Simulation summary

Within LDA, a two-dimensional crystal of WTaS4 (space group Cm) (2-layer slab) is found to have an E_vac − EF of 6.1 eV.
Within LDA, the (11-20) facet of HfBaO2 (space group R3m) (film thickness 3.7 Å) (remark: doubtful) is found to have an E_vac − EF of 1.3 eV.
The (11-20) facet of Ga2CaP2 (space group P63/mmc) (film thickness 5.8 Å) was studied in PBE, where its E_vac − EF equals 4.2 eV.
The (0001) surface of Sc3Al (space group P63/mmc) (9.9 Å film) was studied in PBEsol, where its E_vac − EF equals 3.8 eV.
Within vdW-DF-cx, the (1 1 0) facet of FeRu (space group Pm-3m) (film thickness 10.5 Å) is found to have an E_vac − EF of 5.0 eV.
The (1 1 0) facet of Zr2CN (space group P4/mmm) (film thickness 7.0 Å) was studied in PBE, where its E_vac − EF equals 3.0 eV.
Within PBEsol, the (100) surface of RuB2 (space group Pmmn) (5.7 Å film) is found to have an E_vac − EF of 5.1 eV.
The (100) surface of HfPtGe2 (space group Pmn21) (5.7 Å film) was studied in r²SCAN+SOC, where its E_vac − EF equals 4.4 eV.
Within HSE03, a two-dimensional crystal of SnZrS2TeSe (remark: doubtful: the step to a band edge, which was taken from another method's bands, may not hold here) is found to have an E_vac − EF of 5.2 eV.
The (100) surface of ThCu2Ge2 (space group I4/mmm) (4.1 Å film) was studied in PBEsol, where its E_vac − EF equals 4.2 eV.
As measured, IrTe2 (P-3m1) has a work function of 5.3 eV (single crystal, (001) face, 298 K, photoemission secondary-electron edge). The (1 0 0) facet of iridium ditelluride (space group C2/m) (film thickness 10.0 Å) was studied in r2SCAN, where its E_vac − EF equals 4.9 eV.
The (0 0 1) facet of CuSr2O4 (space group I4/mmm) (film thickness 6.0 Å) was studied in PBE, where its E_vac − EF equals 3.6 eV.